When CdTe (F-43m) is measured, the volume is 34.01 Å³/atom (diffraction). According to DFT-r2SCAN, wurtzite CdTe in P6$_{3}$mc has an average volume per atom of 35.3 Å³/atom.

According to PET-OMat-S (machine-learned potential), InCuBr$_{3}$ in P2$_{1}$/c has an average volume per atom of 29.7 Å³/atom.

Experiment gives Li2S (Fm-3m) a volume of 15.62 Å³/atom (diffraction). At the PET-OMat-S (machine-learned potential) level, cubic Li$_{2}$S shows an average volume per atom of 15.4 Å³/atom.

According to rev-vdW-DF2, ZrWS3Se in P3m1 has an average volume per atom of 20.6 Å³/atom.

According to CHGNet 0.3.0 (machine-learned potential), Ce$_{2}$YScO$_{6}$ in P3m1 has an average volume per atom of 14.0 Å³/atom.

According to PET-MAD-S 1.6 (machine-learned potential), Ca2Si3C in R32 (-1.2% uniaxial strain along [1-100]) has an average volume per atom of 17.6 Å³/atom.

In experiments on V2O5 (Pmmn), the volume is 12.91 Å³/atom (diffraction). At the PET-MAD-S 1.6 (machine-learned potential) level, V$_{2}$O$_{5}$ in Cmmm shows an average volume per atom of 11.3 Å³/atom.

According to DFT-r2SCAN, CuPt-ordered In$_{0.5}$Ga$_{0.5}$Sb in R3m has an average volume per atom of 32.1 Å³/atom.

According to MACE-MPA-0 (machine-learned potential), TlPbI2Br in P4/mmm has an average volume per atom of 47.8 Å³/atom.

At the MACE-MPA-0 (machine-learned potential) level, La$_{4}$YLuO$_{9}$ in Cm (-0.5% (100) biaxial strain) shows an average volume per atom of 15.6 Å³/atom.

At the DFT-PBEsol level, L12 CuPt$_{3}$ in Pm-3m shows an average volume per atom of 14.2 Å³/atom.

As measured, Ni3P2O8 (P21/c) has a volume of 10.65 Å³/atom (diffraction). At the DFT-PBEsol level, sarcopside-type Ni3P2O8 in P21/c shows an average volume per atom of 10.4 Å³/atom.

At the Stillinger-Weber (force field) level, Cd$_{3}$S$_{2}$Se in P3m1 (-1% (10-10) biaxial strain) shows an average volume per atom of 25.4 Å³/atom.

At the PET-MAD-S 1.6+D3(BJ) (machine-learned potential) level, ordered InP$_{0.375}$As$_{0.625}$ in R3m shows an average volume per atom of 27.0 Å³/atom.

Measurements on unstrained SiC (P3m1) find a volume of 10.34 Å³/atom (diffraction). According to SevenNet-l3i5 (machine-learned potential), 10H-SiC in P3m1 (+3.6% (0001) biaxial strain) has an average volume per atom of 11.1 Å³/atom.

At the DFT-PBE level, beta-V$_{2}$N shows an average volume per atom of 10.6 Å³/atom.

According to MACE-MPA-0 (machine-learned potential), FeCoPtNi in Pmmm has an average volume per atom of 12.6 Å³/atom.

According to DFT-PBEsol, Fe3Co2Ni in P4/mmm (-2.4% biaxial strain in the (001) plane) has an average volume per atom of 11.1 Å³/atom.

At the rigid-ion Morse (force field) level, ordered Ge$_{0.5}$Si$_{0.5}$O$_{2}$ in Imm2 (at 5 GPa) shows an average volume per atom of 17.5 Å³/atom.

According to PET-MAD-S 1.6 (machine-learned potential), Ge$_{2}$Bi$_{2}$SeTe$_{4}$ in Cm (+3% (001) biaxial strain) has an average volume per atom of 34.2 Å³/atom.

At the SevenNet-l3i5 (machine-learned potential) level, ordered Na$_{0.5}$Li$_{0.5}$Te in P6$_{3}$/mmc shows an average volume per atom of 28.6 Å³/atom.

According to DFT-PBEsol, Sn$_{2}$HfZrO$_{6}$ in Fm-3m has an average volume per atom of 13.9 Å³/atom.

At the PET-OMat-S+D3(BJ) (machine-learned potential) level, spinel CoRh$_{2}$O$_{4}$ (at 4 GPa) shows an average volume per atom of 10.9 Å³/atom.

At the DFT-PBEsol level, Ti$_{3}$Mo$_{3}$Co$_{7}$ in R3m (+1.5% (11-20) biaxial strain) shows an average volume per atom of 12.5 Å³/atom.